Crystal & Symmetry & System & Method & V/N [Å³/atom] & experiment \\
\hline
In2 N1 Se1 & R-3m & - & DFT (PBE) & 18.6 & - \\
Fe1 O3 V1 & R3c & - & DFT (PBEsol) & 9.6 & - \\
Al6 Ni5 Pd1 & C2/m & (010) biaxial strain, ε = -0.75% & DFT (PBEsol) & 12.1 & - \\
Au2 Li1 Na1 Se2 & P4mm & - & WC & 20.2 & - \\
Al1 Bi3 In2 & P3m1 & - & PET-MAD-S 1.6 (machine-learned potential) & 36.2 & - \\
Hf1 O8 Zr3 & Amm2 & (010) biaxial strain, ε = -1.5% & DFT (PBEsol) & 10.8 & - \\
Cu1 H4 Pb1 & P4/mmm & - & DFT (PBE) & 10.1 & - \\
HfGeO4 & Cmmm & - & DFT (PBEsol) & 11.0 & HfGeO4 (I41/a): volume 10.34 Å³/atom (diffraction) \\